Simulation summary

When AlRbGeO4 in P63 is calculated with revPBE+D3(BJ), the volume is 16.2 Å³ per atom.
When niobium diarsenide(100) in C2/m (d_slab = 16.2 Å) is calculated with DFT (PBEsol) (remark: doubtful: it includes the strain energy of another functional's geometry), the surface energy is 1.66 J/m².
When a neutral N monovacancy (VN) (site 1 of 4) in Ga2NAs in Cm (32 atoms/cell) is calculated with DFT (r2SCAN), the mean outward shift of the defect site's first shell of neighbours is 0.103 Å and the largest shift of a host atom is 0.786 Å.
We ran DFT (PBEsol) on Sc4InN5 in I4/mmm and found that its volume is 11.5 Å³ per atom.
We ran PW91 on Ga3As2Sb in Imm2 (remark: doubtful: the gap is so narrow that the bands may be crossed or inverted) and found that its theoretical band gap is 0.05 eV.
We ran BLYP on indium(I) iodide(001) in Cmcm (d_slab = 9.4 Å) and found that its electron affinity is 3.23 eV.
We ran PET-OMAD-S (machine-learned potential) on TaSiAs(100) in P4/nmm (d_slab = 5.2 Å) and found that its surface energy is 2.13 J/m².
When aluminium oxide(11-20) in R3m (d_slab = 6.0 Å) is calculated with DFT (PBE), the electron affinity is 2.45 eV. Experimentally, Al2O3 (phase not stated) has an electron affinity of 1 eV.
When a two-dimensional structure of In3Se2S in Cm (2 ML) is calculated with PBE+D3(BJ) (remark: doubtful), the electron affinity is 4.49 eV.
When Cr3Si-type PtNb3 is calculated with PET-OMAD-S (machine-learned potential), the volume is 16.9 Å³ per atom. In the lab, PtNb3 (Pm-3n) shows a volume of 17.13 Å³/atom (diffraction).
We ran DFT (PBE) on the (100) surface of NbSiAs in P4/nmm (7.0 Å film) and found that its density of states within about 0.2 eV of the Fermi level is 0.578 states/eV per atom.
When Mg3P2O8 in R-3m is calculated with DFT (PBE), the energy of formation is -2.35 eV per atom. Experimentally, Mg3P2O8 (P21/c) has a formation enthalpy of -3780.7 kJ/mol (298 K).
When hexagonal lutetium(III) oxide(10-11) (d_slab = 10.9 Å) is calculated with DFT (r2SCAN), the ionization potential is 1.98 eV.
We ran DFT (PBEsol) on PdPtSi4(11-20) in R-3m (d_slab = 8.7 Å) (remark: doubtful: it includes the strain energy of another functional's geometry) and found that its surface energy is 1.02 J/m².
When a sheet of Ta3CrTe3Se5 is calculated with DFT (LDA), the work function is 4.98 eV.
We ran DFT (PBE) on half-Heusler SnAuLu(110) (d_slab = 9.4 Å) and found that its density of states within about 0.2 eV of the Fermi level is 0.466 states/eV per atom.
We ran DFT (PBEsol) on V2Al5 in P4/mbm and found that its density of states within about 0.4 eV of the Fermi level is 0.593 states/eV per atom.
We ran PW91 on an Al-for-Ge substitution (AlGe) (next to 4 Ge) in Ge2Si in Imma (1 out of 20) (remark: doubtful: it includes the strain energy of another functional's geometry) and found that its substitution energy is 0.33 eV.
When Ga substituting for Si in Si4GeC3 in P-43m (25% Ga) is calculated with DFT (PBE), the density of states within about 0.4 eV of the Fermi level is 0.237 states/eV per atom.
We ran PBE+D3(BJ) on a P-for-Se substitution (PSe) (site 3 of 4) in ZrHf3Se8 in P-3m1 (1 out of 24) and found that its lattice constant a is 3.712 Å, its lattice constant c is 23.96 Å, its mean distance from the doped site to its 3 nearest neighbours is 2.538 Å and its change in volume per atom is -1.678 %.
When MnTiSr2O6 in P4/mmm is calculated with LDA+U (remark: not the ground state), the net moment is 0.30 μB per atom.
We ran hybrid DFT (HSE06) on Zr2SeTe3 in P3m1 (with -0.5% equibiaxial strain applied parallel to (0001)) and found that its theoretical gap between filled and empty levels is 0.041 eV.
When the (001) surface of ScGaO3 in Pnma (7.5 Å film) is calculated with DFT (LDA) (remark: doubtful: it includes the strain energy of another functional's geometry), the surface energy is 1.78 J/m².
When InAl5P6 in Cm is calculated with GFN1-xTB (tight binding), the volume is 22.3 Å³ per atom.